{"formula": "PbMgSeTe", "sg": "Pmn21", "xc": "PET-OMat-S (machine-learned potential)", "remark": "without LO-TO splitting", "highest optical phonon frequency at Γ [cm^-1]": 276}
{"formula": "TaTi3Bi2P2", "sg": "#156", "xc": "PBEsol", "remark": "without LO-TO splitting", "highest optical phonon frequency at Γ [cm^-1]": 429}
{"formula": "CsHBr2", "sg": "I4/mcm", "xc": "PBEsol", "remark": "without LO-TO splitting", "highest optical phonon frequency at Γ [cm^-1]": 1006}
{"formula": "La5TlSe4", "sg": "#87", "xc": "PET-OMat-S (machine-learned potential)", "remark": "without LO-TO splitting", "highest optical phonon frequency at Γ [cm^-1]": 161}
{"formula": "Ti6Sc2N", "sg": "#164", "xc": "PBEsol", "remark": "without LO-TO splitting", "highest optical phonon frequency at Γ [cm^-1]": 582}
{"formula": "SnTiF6", "sg": "#225", "xc": "LDA", "remark": "without LO-TO splitting", "highest optical phonon frequency at Γ [cm^-1]": 641}
{"formula": "LuOH", "sg": "#166", "xc": "MACE-MPA-0 (machine-learned potential)", "remark": "without LO-TO splitting", "highest optical phonon frequency at Γ [cm^-1]": 1192}
{"formula": "Hg5ZnSTe5", "sg": "#156", "xc": "Stillinger-Weber (force field)", "remark": "without LO-TO splitting", "highest optical phonon frequency at Γ [cm^-1]": 316}
{"formula": "ZrB2C", "sg": "R-3m", "case": "on the lattice of UB2C", "xc": "MACE-MPA-0 (machine-learned potential)", "remark": "without LO-TO splitting", "highest optical phonon frequency at Γ [cm^-1]": 1268}
{"formula": "Hg2ZnSb2", "sg": "#156", "xc": "PET-MAD-S 1.6 (machine-learned potential)", "remark": "without LO-TO splitting", "highest optical phonon frequency at Γ [cm^-1]": 136}
{"formula": "MnCo2Ni9", "sg": "#123", "xc": "PET-OMat-S (machine-learned potential)", "remark": "without LO-TO splitting", "highest optical phonon frequency at Γ [cm^-1]": 281}
{"formula": "carbon dioxide (CO2)", "sg": "#62", "case": "pressurized to 3 GPa", "xc": "rev-vdW-DF2", "remark": "doubtful: the differences between the cells may be largely numerical noise or rounding; without LO-TO splitting", "highest optical phonon frequency at Γ [cm^-1]": 2342, "measured": "CO2 (alpha-CO2 (cubic), Pa-3): highest zone-centre phonon 2344 cm⁻¹ (film, 65 K, infrared transmission spectroscopy)"}
{"formula": "ordered Ga0.4Al0.6As", "sg": "#8", "xc": "PBEsol", "remark": "without LO-TO splitting", "highest optical phonon frequency at Γ [cm^-1]": 363}
{"formula": "Fe7Ni2", "sg": "#164", "xc": "PBEsol", "remark": "without LO-TO splitting", "highest optical phonon frequency at Γ [cm^-1]": 277}
{"formula": "VMo3", "sg": "#225", "xc": "PBEsol", "remark": "without LO-TO splitting", "highest optical phonon frequency at Γ [cm^-1]": 280}
{"formula": "CoCuSn6", "sg": "#148", "xc": "r2SCAN", "remark": "without LO-TO splitting", "highest optical phonon frequency at Γ [cm^-1]": 241}